Simulation summary

| crystal | symmetry | case | experiment | functional | remark | result |
|---|---|---|---|---|---|---|
| Pb6S5 | C2/m | +2% biaxial strain in the (001) plane | - | PET-OMAD-S (machine-learned potential) | - | atomic volume 27.1 Å3/atom |
| In3Al2P3Sb2 | R3m | - | - | SevenNet-0 (machine-learned potential) | without LO-TO splitting | highest phonon wavenumber at q = 0 (without LO–TO splitting) 400 cm-1 |
| Nb4Rh4Sn3Sb | P-43m | +0.5% biaxial strain parallel to (111) | - | HSE06 | - | atomic volume 19.4 Å3/atom |
| HfSeH2 | R3m | -2.25% biaxial strain in the (0001) plane | - | rev-vdW-DF2 | without LO-TO splitting | highest phonon wavenumber at q = 0 (without LO–TO splitting) 1524 cm-1 |
| Mn2AsPSe8 | P-1 | - | - | HSE06 | - | calculated band-gap energy 0.00 eV |
| Pt3Li2 | P-3m1 | - | - | HSE06 | - | N(E) within ~0.2 eV of EF 0.257 states/eV per atom |
| Ag2Al2Se3S | C2 | - | - | SCAN | doubtful: it includes the strain energy of another functional's geometry | E_form -0.76 eV atom⁻¹ |
| HgBi2F8 | C2/m | - | - | PBEsol | - | atomic volume 15.4 Å3/atom |
| CsB2NbO6 | R-3m | - | - | evGW0@r2SCAN | - | calculated band-gap energy 4.56 eV |
| AlSnTe3 | P-31m | - | - | SCAN | - | directional harmonic mean hole mass ⟨1/mh*⟩⁻¹ 0.518 m_0 |
| Mg6AuAg | I4/mmm | - | - | PBEsol | - | atomic volume 19.7 Å3/atom |
| W3NbC4 | P-6m2 | - | - | LDA (VWN) | - | N(E) within ~0.2 eV of EF 0.318 states/eV per atom |
| Ti2PdZn | I4/mmm | - | - | LDA (VWN)+SOC | - | calculated band-gap energy 0.00 eV |
| VZr3Ti2N6 | P-3m1 | - | - | PBEsol | - | K0 280 GPa |
| Zr3Se4Te2 | P3m1 | - | - | r2SCAN+rVV10 | doubtful: it includes the strain energy of another functional's geometry | E_form -1.40 eV atom⁻¹ |
| Fe3MnCo2 | Cmmm | - | - | PET-OMat-S (machine-learned potential) | - | E_form 0.04 eV atom⁻¹ |
| ZrFeNiSi2 | I-4m2 | - | - | PBEsol | - | N(E) within ~0.2 eV of EF 0.594 states/eV per atom; Voigt–Reuss–Hill shear modulus 108.9 GPa; VRH-averaged elastic modulus E 275.3 GPa; C11 309.1 GPa; C12 131.9 GPa; C13 133.7 GPa |
| ScLu2AlO6 | C2/m | - | - | PBEsol | - | K0 183 GPa |
| AgIn2SbS2 | I-4m2 | - | - | PBEsol | - | Voigt–Reuss–Hill shear modulus 16.06 GPa; VRH-averaged elastic modulus E 43.89 GPa; C11 88.63 GPa; C12 33.42 GPa; C13 46.93 GPa; C33 62.23 GPa |
| TaNbRu | I4mm | - | - | HISS | - | calculated band-gap energy 0.00 eV |
| CaY3 | Pmm2 | - | - | SCAN | - | atomic volume 34.5 Å3/atom |
| In2GaF5 | I4mm | -1% uniaxial strain along [110] | - | r2SCAN+rVV10 | - | atomic volume 18.9 Å3/atom |
| Pb3SnS4 | Amm2 | (001) biaxial strain, ε∥ = +1.6%, ε⊥ = 0 | - | rVV10 | without LO-TO splitting | highest phonon wavenumber at q = 0 (without LO–TO splitting) 236 cm-1 |
| rutile MoO2 | - | - | - | HSE06 | - | lowest ω_opt(Γ) (< 0 if imaginary) 171.9 cm-1 |
| TaMoVCrC2 | P4mm | +2% [110] uniaxial strain | - | HSE06 | - | lowest ω_opt(Γ) (< 0 if imaginary) 146.5 cm-1 |
| Zr2GeN | P63/mmc | - | - | PBEsol | - | K0 169 GPa |
| Sr2AuO2Cl | R-3m | - | - | PBEsol | - | lowest ω_opt(Γ) (< 0 if imaginary) 53.86 cm-1; orientationally averaged electronic relative permittivity εr,∞ 3.849; n∞ (orientational average) 1.962; birefringence n∥ − n⊥ relative to the optic axis -0.039 |
| Ag2O3 | Fdd2 | +1.5% [001] uniaxial strain | unstrained Ag2O3 (Fdd2): volume 12.36 Å³/atom (diffraction) | r2SCAN+D4+SOC | - | atomic volume 12.4 Å3/atom |
| V6TaMo | P4/mmm | - | - | PET-OMAD-S (machine-learned potential) | - | lowest ω_opt(Γ) (< 0 if imaginary) 104.2 cm-1 |
| AgAuCl4 | C2/c | (001) biaxial strain, ε∥ = +2%, ε⊥ = 0 | - | TASK | - | calculated band-gap energy 0.92 eV |
| Hf2Ge2SeS | P4mm | - | - | N12 | - | lowest ω_opt(Γ) (< 0 if imaginary) 92.93 cm-1 |
| GeSi4C | Cm | - | - | HSE12s | - | N(E) within ~0.4 eV of EF 0.054 states/eV per atom |